{"formula": "Na2Se5", "sg": "C2/m", "xc": "SevenNet-l3i5 (machine-learned potential)", "remark": "without LO-TO splitting", "highest zone-center phonon [cm-1]": 232}
{"formula": "C", "sg": "R3̄m", "xc": "r2SCAN+rVV10", "remark": "doubtful: the k-mesh, or the interpolation on it, may be too coarse; without LO-TO splitting", "highest zone-center phonon [cm-1]": 1613, "expt.": "C (diamond, Fd-3m): highest zone-centre phonon 1332 cm⁻¹ (single crystal, Raman)"}
{"formula": "ScLaPt₂Al₂", "sg": "P3̄m1", "xc": "MACE-MPA-0 (machine-learned potential)", "remark": "without LO-TO splitting", "highest zone-center phonon [cm-1]": 299}
{"formula": "RaMgPH", "sg": "P3m1", "case": "(0001) in-plane biaxial strain of +0.5%", "xc": "r2SCAN+D3(BJ)", "remark": "without LO-TO splitting", "highest zone-center phonon [cm-1]": 1032}
{"formula": "SnGe₅Se₅Te", "sg": "P3m1", "case": "at 1.5 GPa", "xc": "LDA", "remark": "without LO-TO splitting", "highest zone-center phonon [cm-1]": 202}
{"formula": "Na₂InI₃", "sg": "Immm", "xc": "PBEsol", "remark": "without LO-TO splitting", "highest zone-center phonon [cm-1]": 138}
{"formula": "SrCaAgBi", "sg": "F4̄3m", "xc": "PBEsol", "remark": "without LO-TO splitting", "highest zone-center phonon [cm-1]": 145}
{"formula": "MoRh₃Zn₂", "sg": "P4/mmm", "xc": "PBEsol", "remark": "without LO-TO splitting", "highest zone-center phonon [cm-1]": 252}
{"formula": "InGa₄P₃As₂", "sg": "R3m", "case": "+1.5% strain applied along the [112̄0] axis", "xc": "HSE06", "remark": "without LO-TO splitting", "highest zone-center phonon [cm-1]": 383}
{"formula": "BaAg₂Se₂", "sg": "I4₁/amd", "xc": "PET-OMat-S (machine-learned potential)", "remark": "without LO-TO splitting", "highest zone-center phonon [cm-1]": 234}
{"formula": "V₇Cr", "sg": "I4/mmm", "case": "(001) plane strained biaxially by +3%, remaining dimensions unchanged", "xc": "PET-MAD-S 1.6 (machine-learned potential)", "remark": "without LO-TO splitting", "highest zone-center phonon [cm-1]": 246}
{"formula": "BAl₆P₆As", "sg": "R3m", "xc": "PET-OMAD-S (machine-learned potential)", "remark": "without LO-TO splitting", "highest zone-center phonon [cm-1]": 699}
{"formula": "InGa₃Sb₃As", "sg": "Pmm2", "case": "+1.5% strain applied along the [100] axis", "xc": "PBEsol", "remark": "without LO-TO splitting", "highest zone-center phonon [cm-1]": 232}
{"formula": "Mg2CdHgZn2Te6", "sg": "P2", "case": "+2.4% biaxial strain in the (001) plane, other dimensions held", "xc": "HSE06", "remark": "without LO-TO splitting", "highest zone-center phonon [cm-1]": 248}
{"formula": "LaYCu₂O₂Te₂", "sg": "P4mm", "xc": "r²SCAN", "remark": "without LO-TO splitting", "highest zone-center phonon [cm-1]": 443}
{"formula": "MgGe₂S₂Se", "sg": "Immm", "xc": "PBEsol", "remark": "without LO-TO splitting", "highest zone-center phonon [cm-1]": 241}
{"formula": "Ge5SSe2Te2", "sg": "R3m", "case": "+2% biaxial strain in the (0001) plane, other dimensions held", "xc": "PBEsol", "remark": "without LO-TO splitting", "highest zone-center phonon [cm-1]": 218}
{"formula": "Hg₄Se₃S", "sg": "Amm2", "case": "-3% strain applied along the [010] axis", "xc": "Stillinger-Weber (force field)", "remark": "without LO-TO splitting", "highest zone-center phonon [cm-1]": 345}
{"formula": "Zn₇Sb", "sg": "P6̄m2", "xc": "MACE-MPA-0 (machine-learned potential)", "remark": "without LO-TO splitting", "highest zone-center phonon [cm-1]": 164}
{"formula": "Mg2TiO4", "sg": "P-3m1", "case": "+1.5% shear strain between [1-100] and [0001]", "xc": "r²SCAN", "remark": "without LO-TO splitting", "highest zone-center phonon [cm-1]": 772, "expt.": "unstrained Mg2TiO4 (alloy, Fd-3m): highest zone-centre phonon 728 cm⁻¹ (Raman spectroscopy)"}
{"formula": "Ba₃PtN", "sg": "Pm3̄m", "xc": "vdW-DF2", "remark": "without LO-TO splitting", "highest zone-center phonon [cm-1]": 115}
{"formula": "Cd₂Hg₃Te₅", "sg": "R3m", "case": "(0001) plane strained biaxially by -3%, remaining dimensions unchanged", "xc": "PBEsol", "remark": "without LO-TO splitting", "highest zone-center phonon [cm-1]": 167}
{"formula": "RhNiHg₂", "sg": "P4/mmm", "case": "lattice fixed to that of RhNiZn₂", "xc": "r²SCAN", "remark": "without LO-TO splitting", "highest zone-center phonon [cm-1]": 331}
{"formula": "YAuIn₅", "sg": "P4/mmm", "xc": "HSE06", "remark": "without LO-TO splitting", "highest zone-center phonon [cm-1]": 157}
{"formula": "In₄PAs₃", "sg": "Pm", "xc": "r²SCAN", "remark": "without LO-TO splitting", "highest zone-center phonon [cm-1]": 305}
{"formula": "Ga2InB2P5", "sg": "Cm", "xc": "MACE-MPA-0 (machine-learned potential)", "remark": "without LO-TO splitting", "highest zone-center phonon [cm-1]": 499}
{"formula": "Na₃AuTe₂", "sg": "R3̄c", "xc": "r²SCAN", "remark": "without LO-TO splitting", "highest zone-center phonon [cm-1]": 198}
{"formula": "Mg3CdTeS3", "sg": "R3m", "case": "-0.5% uniaxial strain along [11-20]", "xc": "r²SCAN", "remark": "without LO-TO splitting", "highest zone-center phonon [cm-1]": 320}
{"formula": "Zr₂SiP₃", "sg": "P4̄m2", "xc": "PBEsol", "remark": "without LO-TO splitting", "highest zone-center phonon [cm-1]": 330}
{"formula": "CsZnTlF₄", "sg": "I4mm", "case": "+3% strain applied along the [001] axis", "xc": "PBEsol", "remark": "without LO-TO splitting", "highest zone-center phonon [cm-1]": 377}
{"formula": "zinc-blende LiI", "xc": "PBEsol", "remark": "without LO-TO splitting", "highest zone-center phonon [cm-1]": 268, "expt.": "LiI (Fm-3m): highest zone-centre phonon 144 cm⁻¹ (film, far-infrared transmission)"}
{"formula": "AlBNSb", "sg": "Pmm2", "xc": "r²SCAN", "remark": "without LO-TO splitting", "highest zone-center phonon [cm-1]": 845}